mBEEF run on BaLaFeRuO₆ (space group I4̄) finished: net spin moment = 0.70 μ_B/atom
r2SCAN meta-GGA run on NpB₁₂ (space group Fm3̄m) finished: net spin moment = 0.29 μ_B/atom
OFR2 run on Sr₂IrO₄ (space group I4/mmm) finished: calculated energy band gap = 0.00 eV [experimental value: Sr2IrO4 (layered perovskite, K2NiF4 type, I41/acd): band gap = 0.7 eV (77 K, scanning tunnelling spectroscopy)]
HSE06 hybrid DFT run on Pt₂Zn (space group P6₃/mmc) (remark: without LO-TO splitting) finished: ω_max(Γ) = 211 cm-1
DFT (PBEsol) run on Rb₂KNb₃O₉ (space group P3m1), pressurized to 3 GPa finished: average volume per atom = 12.9 A^3/atom
PET-MAD-S 1.6 (machine-learned potential) run on Pd3Bi2Se2 (space group C2/m), -0.75% uniaxial strain along [001] finished: total energy per atom referenced to zero strain = 0.115 meV per atom, uniaxial stress σ (positive in tension) = -0.236 GPa
OFR2 run on CoFe7B4 (space group Amm2) finished: calculated energy band gap = 0.00 eV
BEEF-vdW run on SrHg2Ga2 (space group P4/nmm), on the lattice of SrAu2Ga2 finished: average DOS within approximately ±0.2 eV of the Fermi level = 0.368 states/eV per atom
DFT (PBEsol) run on Ga₃AlAs₃Sb (space group R3m), (0001)-plane biaxial strain: +1.2% finished: total energy per atom referenced to zero strain = 2.882 meV per atom, avg. in-plane stress (+ = tension) = 1.653 GPa
HSE06 hybrid DFT run on CuTa2W5 (space group Pm) finished: calculated energy band gap = 0.00 eV
DFT (PBEsol) run on MgAgZn₂Se₄ (space group Ama2) finished: average volume per atom = 24.0 A^3/atom
DFT (PBEsol) run on LaZnGa (space group Imm2) finished: E_f = -0.55 eV/atom